## orthorhombic AlB₂As₃ (space group Cmc2₁), at 16 GPa
r²SCAN results
lattice constant a: 3.388 Å
lattice constant b: 18.54 Å
lattice constant c: 5.586 Å
density: 5.175 g/cm³
mean distance to the nearest neighbour: 2.061 Å
mean distance from the As site to its first shell of neighbours: 2.039 Å

## Ge2Si3C5 (space group P3m1), -3% biaxial strain in the (0001) plane
HSE06@PBE results
calculated band gap: 2.5 eV

## orthorhombic Ta₃SbO₁₀ (space group Pmm2)
SevenNet-l3i5 (machine-learned potential) results
volume: 14 Å³/atom

## monoclinic WZrSe₂Te₂ (space group P2/m)
GGA-PBE results
calculated band gap: 0.0 eV

## monoclinic Sc₂BiFeO₆ (scandium bismuth iron oxide) (space group Cm), +1% biaxial strain in the (001) plane
GGA-PBE results
magnetic moment: 0.5 μB/atom

## monoclinic NaLiMn₃O₆ (sodium lithium manganese oxide) (space group C2), +2% uniaxial strain along [100]
GGA-PBEsol results
lattice constant a: 5.413 Å
lattice constant b: 8.393 Å
lattice constant c: 5.503 Å
density: 4.144 g/cm³
mean distance to the nearest neighbour: 1.952 Å
shortest distance from Mn to its first shell of neighbours: 1.876 Å

## hexagonal ZrNb₂N₃ (zirconium niobium nitride) (space group P6̄2m), on the lattice of TaNb2N3
GGA-PBE results
mean distance to the nearest neighbour: 2.194 Å
mean distance from the Zr site to its 6 nearest neighbours: 2.253 Å

## monoclinic SnMgGe₂Sb₄ (space group Cm), -3% uniaxial strain along [010]
r²SCAN results
remark: doubtful
energy relative to the unstrained cell: 8.368 meV/atom

## tetragonal Fe₂Si₃ (iron silicide) (space group P4̄c2), +1.5% uniaxial strain along [100]
GGA-PBEsol results
volume: 12 Å³/atom

## Mg2AgCd (space group Fm-3m), at 8 GPa
GGA-PBE results
density of states within about 0.2 eV of the Fermi level: 0.247 states/eV per atom
mean Fermi velocity: 13.20 10⁵ m/s

## cubic InB₃As₄ (space group P4̄3m)
PET-MAD-S 1.6 (machine-learned potential) results
shear modulus (Hill average): 65.33 GPa
Young's modulus (Hill average): 161.3 GPa
elastic constant C11: 168.5 GPa
elastic constant C12: 67.55 GPa
elastic constant C44: 77.62 GPa
Poisson's ratio (Hill average): 0.234

## monoclinic LuScTa₂O₈ (lutetium scandium tantalum oxide) (space group P2)
rSCAN results
formation energy: -3.5 eV/atom

## cubic Ga₄N (gallium nitride) (space group P4̄3m), on the lattice of Fe4N
DFT-LDA results
density of states within about 0.2 eV of the Fermi level: 0.456 states/eV per atom

## hexagonal HfNbAlC (hafnium niobium aluminum carbide) (space group P6̄m2), P-6m2 order with 33% unlike pairs
GGA-PBE results
density: 8.276 g/cm³
mean distance to the nearest neighbour: 2.394 Å
lattice constant a: 3.177 Å
lattice constant c: 28.50 Å

## rhombohedral Sr₇NiPt₂O₁₂ (strontium nickel platinum oxide) (space group R32)
PBE+U results
volume: 15 Å³/atom

## monoclinic Ti₃HfSi₃Ge (space group Pm)
PET-OMat-S (machine-learned potential) results
volume: 16 Å³/atom

## TiNbSi4 (space group F222)
MACE-MPA-0 (machine-learned potential) results
volume: 14 Å³/atom

## monoclinic ordered MnSe₀.₅Te₀.₅ (space group P2/m), -3% uniaxial strain along [001]
r²SCAN results
magnetic moment: 0.0 μB/atom

## Al3B4N6P (space group Imm2)
GGA-PBE results
density of states within about 0.4 eV of the Fermi level: 0.077 states/eV per atom

## SnSi5C6 (space group P3m1)
GFN1-xTB (tight binding) results
calculated band gap: 1.8 eV

## hexagonal Fe₃TlTe₃ (iron thallium telluride) (space group P6₃/m), +1.6% uniaxial strain along [0001]
GGA-PBE results
lattice constant a: 9.425 Å
lattice constant c: 4.317 Å
density: 7.548 g/cm³
mean distance to the nearest neighbour: 2.705 Å
shortest distance from Fe to its first shell of neighbours: 2.485 Å
longest distance from Fe to its first shell of neighbours: 2.706 Å
experiment: unstrained Fe3TlTe3 (P63/m): a = 9.35, c = 4.223 Å (diffraction)

## trigonal NbWS₂Se₂ (space group P3m1)
PBE+D3(BJ) results
bulk modulus: 58 GPa

## orthorhombic Pb₂ZrTiO₆ (PZT 50/50) (space group Pmm2), -2.25% biaxial strain in the (100) plane, other dimensions held
DFT-LDA results
hole mass (harmonic mean over directions): 0.962 m_e

## hexagonal TaN (tantalum nitride) (space group P6₃/mmc)
GGA-PBEsol results
remark: without LO-TO splitting
highest zone-center phonon: 673 cm-1

## tetragonal SiO₂ (silica) (space group I4₁/amd)
GGA-PBE results
energy relative to the C2 structure: 201.6 meV/atom

## tetragonal Hf₂Ta₃Nb₂C₇ (hafnium tantalum niobium carbide) (space group I4mm)
GGA-PBE results
calculated band gap: 0.0 eV

## HfCoGa5 (space group P4/mmm)
GGA-PBEsol results
calculated band gap: 0.0 eV

## hexagonal intermetallic AlCu (space group P6̄m2), on the lattice of TiCu
r²SCAN results
density of states within about 0.2 eV of the Fermi level: 0.252 states/eV per atom
mean Fermi velocity: 9.692 10⁵ m/s

## GeSiC2 (space group P-6m2), P-6m2 order with 50% unlike pairs
GLLB-SC results
calculated band gap: 3.0 eV

## Ga₂Cu₂SSe₃, 2D slab
r²SCAN results
remark: doubtful
electron affinity: 5.2 eV

## monoclinic Mg₂ZnCl₆ (magnesium zinc chloride) (space group C2/m), -1% biaxial strain in the (001) plane
PBE+D3(BJ) results
longest distance from Cl to its first shell of neighbours: 2.487 Å
strain normal to the (001) plane: 0.630 %

## hexagonal nickel(II) sulfide, +2.4% biaxial strain in the (11-20) plane
GGA-PBE results
remark: doubtful
mean Fermi velocity: 3.290 10⁵ m/s